DFT results

formula	symmetry	case	theory	remark	result	lab value
GaBNSb	R3m	lattice parameters set to AlBNSb values	GGA-PBEsol	-	density of states within about 0.2 eV of the Fermi level 0.149 states/eV per atom	-
Hg6PBi	P-6m2	-	LDA	-	density of states within about 0.2 eV of the Fermi level 0.490 states/eV per atom	-
Cd5MgS6	Cm	-	PBE+D3	-	electron effective mass 0.15 electron masses	-
CuZnH2	P4/mmm	-	LDA	doubtful: it includes the strain energy of another functional's geometry	formation energy 0.43 eV per atom	-
NbTi5C2N2	C2	(001) in-plane biaxial strain of -1%	GGA-PBEsol	-	volume 11.3 Å³ per atom	-
HSbTe3	R-3	-	GGA-PBEsol	-	density 6.708 g/cm³; mean distance to the nearest neighbour 2.391 Å; lattice constant a 7.318 Å; lattice constant c 16.19 Å; mean distance from the Sb site to its 6 nearest neighbours 3.064 Å	-
2H-gallium(II) sulfide	-	(0001) in-plane biaxial strain of -1.5%	r2SCAN+D3(BJ)	-	lowest optical phonon at the zone centre (negative if imaginary) 21.90 cm⁻¹	-
VGe2As	R3m	-	LDA	doubtful: it includes the strain energy of another functional's geometry	formation energy 0.10 eV per atom	-
marcasite-type osmium diphosphide	-	-	WC	-	electron effective mass 0.75 electron masses	-
HfPtS2Se2	Imm2	-	GGA-PBE	-	formation energy -0.83 eV per atom	-
TiSeTe	-	sheet	PET-OMat-S (machine-learned potential)	-	lowest optical phonon at the zone centre (negative if imaginary) 60.12 cm⁻¹	-
HgAs2O6	P-31m	(0001) in-plane biaxial strain of +2.25%	PBE+D4	without LO-TO splitting	highest zone-center phonon 676 cm⁻¹	-
antiperovskite Ca3SnO	Pm-3m	+0.75% uniaxial strain along [001]	LDA	without LO-TO splitting	highest zone-center phonon 329 cm⁻¹	-
CrB-type zirconium monosilicide	-	-	r²SCAN	-	longitudinal speed of sound in a polycrystal 7.030 km/s; transverse speed of sound in a polycrystal 4.144 km/s; elastic Debye temperature 525.4 K	-
sodium tellurite	Pma2	uniaxial strain ∥ [100]: +1.5%	GGA-PBEsol	-	volume 15.9 Å³ per atom	unstrained Na2TeO3 (P21/c): volume 14.67 Å³/atom (diffraction)
LiEu2Si3	C2/m	-	PBE+U	-	largest spin moment on one atom 6.730 μB	-
GeSi2N4	P2_1/m	(001) in-plane biaxial strain of -1.5%	GFN1-xTB (tight binding)	-	hole mass (harmonic mean over directions) 2.163 m_e; energy relative to the unstrained cell 5.083 meV/atom; mean in-plane stress, positive in tension -4.668 GPa	-
cadmium chromium sulfide thiospinel	-	ferromagnetic (001) planes stacked antiferromagnetically	PBEsol+U	-	largest spin moment on one atom 3.131 μB	CdCr2S4 (normal cubic spinel, Fd-3m): ordered moment 3 μB (single crystal, for Cr, 2 K, SQUID magnetometry)
In4GaSb3N2	Imm2	-	PET-MAD-S 1.6 (machine-learned potential)	without LO-TO splitting	highest zone-center phonon 569 cm⁻¹	-
ordered AlSe0.5S0.5	Pmn2_1	-	PBE+D3(BJ)	doubtful: it includes the strain energy of another functional's geometry	formation energy -0.71 eV per atom	-
ZrVN2	P4/mmm	-	AM05	doubtful	magnetic moment 0.12 μB per atom	-
ordered GaTe0.5Se0.5	R3m	-	PBE+D3(BJ)	-	electron effective mass 0.10 electron masses	-
ordered In0.5Ga0.5S	P6_3mc	(0001) in-plane biaxial strain of -1.5%	PBE+D3(BJ)	-	electron effective mass 0.18 electron masses	-
ordered Ta0.5Nb0.5Ru	P4/mmm	(001) in-plane biaxial strain of +1.6%	optB88-vdW	-	density of states within about 0.2 eV of the Fermi level 0.974 states/eV per atom; mean Fermi velocity 3.412 10⁵ m/s; mean in-plane stress, positive in tension 5.117 GPa	-